Computed values

At the LDA level, a 2D sheet of 1T-PtSe2 (space group P-3m1, no. 164) (2 monolayers) shows a computed band gap of 0.3 eV. Measurements on PtSe2 (1T bilayer, P-3m1) find a band gap of 0.62 eV (few layers, film, 2 layers, scanning tunneling spectroscopy).

According to PBEsol, the InC(0001) surface (space group P6_3/mmc, no. 194) (7.5 Å slab) (remark: doubtful) has a density of states within about 0.2 eV of the Fermi level of 0.780 states/eV per atom.

According to r2SCAN, a neutral As vacancy (site 2 of 4) in ordered Ga0.4Al0.6As0.8Sb0.2 (space group Cm, no. 8) (30-atom simulation cell, with respect to the elemental phases) (remark: doubtful: it includes the strain energy of another functional's geometry) has a formation energy of 4.8 eV.

According to PBEsol, Al2AsBi (space group R3m) has a lattice constant a of 4.245 Å, a lattice constant c of 20.90 Å, a density of 5.160 g/cm³, a mean distance to the nearest neighbour of 2.540 Å and a shortest distance between two atoms of 2.469 Å.

At the r2SCAN level, Hg substituting for Al (site 1 of 3) in LuAl3O6 (space group R3) (1 in 12) (remark: doubtful: it includes the strain energy of another functional's geometry) shows a substitution energy of 9.5 eV.

According to PBEsol, BaNi2As2 (space group C2/m, no. 12) has a density of states within about 0.2 eV of the Fermi level of 0.731 states/eV per atom.

At the PBE+D3 level, the theta-Al2O3(100) surface (space group C2/m, no. 12) (11.5 Å slab) (remark: doubtful: it includes the strain energy of another functional's geometry) shows a surface energy of 1.0 J/m². Experiment gives Al2O3 (phase not stated) a mean surface energy of 0.905 J/m² (face).

According to HSE06, a 2D sheet of ordered WSe1.5Te0.5 (space group P2_1/m, no. 11) (2 monolayers) has an electron affinity of 3.3 eV.

According to LDA, Ga4Te3S (space group Cm) has a volume of 27 Å³ per atom.

According to PBE+D3(BJ), a 2D sheet of Bi3SbSe3Te3 (space group Pm, no. 6) (2 monolayers) has a hole mass (harmonic mean over directions) of 0.305 m_e.

According to PBE, WMo2AlN4 (space group Cm) has a lattice constant a of 12.32 Å, a lattice constant b of 3.087 Å, a lattice constant c of 5.850 Å, a density of 7.607 g/cm³, a mean distance to the nearest neighbour of 1.940 Å and a β of the conventional cell of 115.8 °.

At the PET-OMat-S (machine-learned potential) level, an Al-for-Ga substitution in YSc2Ga2N5 (space group R-3m, no. 166) (1-in-6 replacement) shows a substitution energy of -2.1 eV.

At the PBEsol level, a Nb-for-Hf substitution in ordered Hf0.25Zr0.75C (space group Pm-3m, no. 221) (1-in-4 replacement) shows a substitution energy of 0.6 eV.

According to rSCAN, the W2MoSi6(001) surface (space group C222, no. 21) (6.6 Å slab) has a work function of 4.3 eV.

At the SevenNet-l3i5 (machine-learned potential) level, ScGaIn2O6 (space group R3, no. 146) shows a transverse speed of sound in a polycrystal of 3.329 km/s and an elastic Debye temperature of 484.3 K.

According to PET-OMAD-S (machine-learned potential), MgIn2TiN4 (space group P-6m2, no. 187) has a volume of 13 Å³ per atom.